{"formula": "InCu7O4", "sg": "P2/m, No. 10", "xc": "PBEsol", "remark": "doubtful", "lattice parameter b [angstrom]": 5.709}
{"formula": "SiO2 (silicon dioxide)", "sg": "Pna2_1, No. 33", "case": "+1.2% [001] uniaxial strain", "xc": "PBEsol", "remark": "doubtful", "lattice parameter b [angstrom]": 7.016}
{"formula": "TiTaGe2", "sg": "Amm2, No. 38", "xc": "PBEsol", "remark": "doubtful", "lattice parameter b [angstrom]": 2.998}
{"formula": "AlBN2", "sg": "Amm2, No. 38", "xc": "rev-vdW-DF2", "lattice parameter b [angstrom]": 2.785, "length of lattice vector c [angstrom]": 15.08, "ρ [g/cm3]": 2.787, "mean nearest-neighbour (NN) spacing [angstrom]": 1.572, "shortest center-to-vertex distance in the N coordination polyhedron [angstrom]": 1.424, "distance from N to its farthest first-shell neighbor [angstrom]": 1.705}
{"formula": "SnZnS2", "sg": "Pm", "xc": "rev-vdW-DF2", "lattice parameter b [angstrom]": 3.903, "length of lattice vector c [angstrom]": 5.993, "ρ [g/cm3]": 4.157, "mean nearest-neighbour (NN) spacing [angstrom]": 2.382, "conventional-cell β [°]": 102.5, "shortest center-to-vertex distance in the S coordination polyhedron [angstrom]": 2.287}
{"formula": "CdSn5O6", "case": "sheet", "xc": "PBEsol", "remark": "doubtful", "lattice parameter b [angstrom]": 10.56}
{"formula": "WO3 (tungstic oxide)", "sg": "Pbca, No. 61", "xc": "r2SCAN", "lattice parameter b [angstrom]": 7.698, "length of lattice vector c [angstrom]": 7.657, "ρ [g/cm3]": 7.021, "expt.": "WO3 (P21/c): density = 7.27 g/cm³ (X-ray density)"}
{"formula": "M-type lutetium orthotantalate", "xc": "PBE", "remark": "doubtful", "lattice parameter b [angstrom]": 10.96, "average nearest-neighbor distance at the 8-coordinate Lu site [angstrom]": 2.343}
{"formula": "Cd3CTe", "sg": "Pmmm, No. 47", "xc": "PBE", "remark": "doubtful", "lattice parameter b [angstrom]": 4.359}
{"formula": "Li4ZrCO6", "sg": "C2, No. 5", "case": "P = 16 GPa", "xc": "r2SCAN", "remark": "doubtful", "lattice parameter b [angstrom]": 5.376}
{"formula": "elemental gallium-I", "case": "+2% [010] uniaxial strain", "xc": "PBEsol", "remark": "doubtful", "lattice parameter b [angstrom]": 7.785, "expt.": "Ga (Cmce): a = 4.511, b = 7.645, c = 4.517 Å (diffraction, on the paper's own axes)"}
{"formula": "Sn2OF2", "sg": "C2/m", "case": "+0.8% biaxial strain in the (100) plane", "xc": "rev-vdW-DF2", "lattice parameter b [angstrom]": 7.969, "length of lattice vector c [angstrom]": 5.221, "expt.": "Sn2OF2 (C2/m): a = 9.296, b = 8.076, c = 5.074 Å (diffraction structure determination, on the paper's own axes)"}
{"formula": "AgCu3O2", "sg": "Cmce, No. 64", "case": "-2% [100] uniaxial strain", "xc": "PBEsol", "remark": "doubtful", "lattice parameter b [angstrom]": 6.912}
{"formula": "thortveitite-type manganese(II) pyrovanadate", "xc": "r2SCAN", "lattice parameter b [angstrom]": 8.720, "length of lattice vector c [angstrom]": 5.009, "ρ [g/cm3]": 3.937, "mean nearest-neighbour (NN) spacing [angstrom]": 1.795, "conventional-cell β [°]": 101.9, "shortest center-to-vertex distance in the Mn coordination polyhedron [angstrom]": 2.057, "expt.": "a = 6.71, b = 8.726, c = 4.97 Å (on the paper's own axes), density = 3.79 g/cm³ (thortveitite type, pycnometry)"}
{"formula": "CsAuTe", "sg": "Pmma, No. 51", "xc": "PBEsol", "lattice parameter b [angstrom]": 5.389, "length of lattice vector c [angstrom]": 7.246, "ρ [g/cm3]": 6.568, "mean nearest-neighbour (NN) spacing [angstrom]": 2.979, "expt.": "a = 6.211, b = 5.327, c = 7.172 Å (diffraction, on the paper's own axes)"}
{"formula": "AgCu5Sn2", "sg": "Pmm2, No. 25", "case": "(001) in-plane biaxial strain of +1.6%", "xc": "r2SCAN", "remark": "doubtful: the k-mesh, or the interpolation on it, may be too coarse", "lattice parameter b [angstrom]": 5.882, "length of lattice vector c [angstrom]": 4.676, "shortest center-to-vertex distance in the Cu coordination polyhedron [angstrom]": 2.601, "distance from Cu to its farthest first-shell neighbor [angstrom]": 3.253}